CuFeS2 (I-42d)
functional: HSE06 hybrid DFT
computed band gap: 1.6 eV
experiment: band gap = 0.53 eV

Al2UO6 (C2/m, No. 12)
functional: DD-r2SCANH with spin-orbit coupling
computed band gap: 3.4 eV

CsAlP2O7 (P2_1/c, No. 14)
functional: HSE06 hybrid DFT
computed band gap: 7.5 eV

NaHoTi2O6 (Pmn2_1, No. 31)
functional: HSE06 hybrid DFT
remark: 4f levels left out
computed band gap: 4.1 eV